Simulation summary

According to rev-vdW-DF2, a neutral vacant Se site in pyrite-type OsSe2 (cell size N_atoms = 24) has an electronic density of states near the Fermi level (within about 0.4 eV) of 0.264 states/eV per atom.
According to PBE+D3(BJ), an isolated sheet of Co3CrO8 (R-3m) (1 monolayer) has a cleaving energy of 0.31 J/m^2.
According to HSE06@PBE, the (100) surface of BaSrO4 (Pmn21) (5.1 Å film) has a theoretical energy gap of 3.87 eV.
At the MACE-MPA-0 (machine-learned potential) level, ordered Mg0.2Zn0.8S (I-4) (remark: without LO-TO splitting) shows a maximum zone-center phonon frequency (no LO-TO splitting) of 328 cm⁻¹.
At the RPBE level, Al substituting for Si (site 5 of 7) in Si7Ge (Cm) (7.14% Al) shows a theoretical width of the largest electronic gap close to E_F of 0.214 eV and a theoretical E_LUMO − E_HOMO of 0.000 eV.
According to HSE03, a Fe-for-Hf substitution in Hf2ZrBa3O9 (P4/mmm) (1-in-4 replacement) has a theoretical E_LUMO − E_HOMO of 0.802 eV, a net spin magnetization integrated over the cell of 4 Bohr magnetons and a max. atomic spin moment m_s of 3.332 Bohr magnetons.
In the lab, MgO (Fm-3m) shows an ionisation energy of 6.7 eV (MIES). At the GGA-PBE level, the (001) surface plane of periclase (MgO) (t_film = 12.6 Å) shows an ionization potential (IP) of 5.23 eV.
According to r²SCAN, the diamond cubic Si (001) surface (Fd-3m) (hydrogen-terminated film, 5.4 Å thick) has an ionization potential (IP) of 5.57 eV.
According to GGA-PBEsol, ordered Ta0.5Nb0.5Te4 (P422) has a cell volume per atom of 28.4 Å^3/atom.
At the PBE+D3(BJ) level, a neutral Cd vacancy in CdZn3S2Se2 (P3m1) (32-atom cell, from the pure elements) (remark: doubtful: it includes the strain energy of another functional's geometry) shows a defect formation enthalpy ΔH_f of 2.16 eV.
According to GGA-PBEsol, HfZrTi6Si8 (Cmmm) has an electronic density of states near the Fermi level (within about 0.4 eV) of 0.566 states/eV per atom.
According to HSE, the ordered In0.75Ga0.25N (11-20) surface (R3m) (t_film = 6.9 Å) has a theoretical smallest direct gap of 1.620 eV.
At the DFT-LDA level, a Cl-for-Se substitution (site 4 of 6) in Hf4SSe6Te (Pm) (1-in-12 replacement) (remark: doubtful: it includes the strain energy of another functional's geometry) shows an energy of substitution of -0.97 eV.
At the PBE+D3(BJ) level, an isolated sheet of Mn2CrO6 (Cmce) (N = 2 layers) shows a max. atomic spin moment m_s of 2.808 Bohr magnetons.
According to HSE06@PBE, the Ge2SiN4 (010) surface (P2_1/m) (t_film = 4.5 Å) has a theoretical smallest direct gap of 1.833 eV.
According to AM05, a Zn-for-Au substitution in AgAuCd2 (Fm-3m) (doped with 25% zinc) has an electronic density of states near the Fermi level (within about 0.4 eV) of 0.243 states/eV per atom.
According to PET-OMAD-S (machine-learned potential), ZnHg2CdS2Se2 (Pmm2) has a mixing energy relative to Cd3ZnS2Se2 and Hg3ZnS2Se2 in the Pmm2 structure of 1.678 meV/atom.
Measurements on SrTiO3 (cubic perovskite, Pm-3m) find an electronic permittivity of 5.1 (single crystal, ellipsometry). Measurements on SrTiO3 (cubic, Pm-3m) find a refractive index of 2.38 (at 656.3 nm). According to DFT-LDA, tetragonal SrTiO3 (I4/mcm) has an average electronic part of the relative permittivity of 6.387 and a n_∞ (orientational average) of 2.527.
At the GGA-PBE level, a neutral vacant Al site in AlGa3P3As (R3m) (cell size N_atoms = 32) shows an avg. 1NN radial relaxation around the defect (+ outward, − inward) of -0.072 Å and a displacement d_max of the most displaced host atom of 0.316 Å.
According to PET-OMAD-S+D3(BJ) (machine-learned potential), an isolated sheet of tetradymite-type Sb2SeTe2 (1 monolayer) has a cleaving energy of 0.72 J/m^2.
According to GGA-PBEsol, N substituting for O (site 3 of 4) in CsHSO4 (P21/c) (1 in 16) has a theoretical width of the largest electronic gap close to E_F of 4.443 eV and a theoretical E_LUMO − E_HOMO of 0.848 eV.
At the GGA-PBEsol level, the fct PtCo (110) surface (t_film = 7.5 Å) shows a surface energy per unit area of 2.58 J/m^2.
According to GGA-PBE, the MgNaAs (001) surface (P4/nmm) (t_film = 14.4 Å) has a surface energy per unit area of 0.26 J/m^2.
According to GGA-PBEsol, the tetragonal ZrO2 (100) surface (t_film = 3.6 Å) has an ionization potential (IP) of 6.16 eV.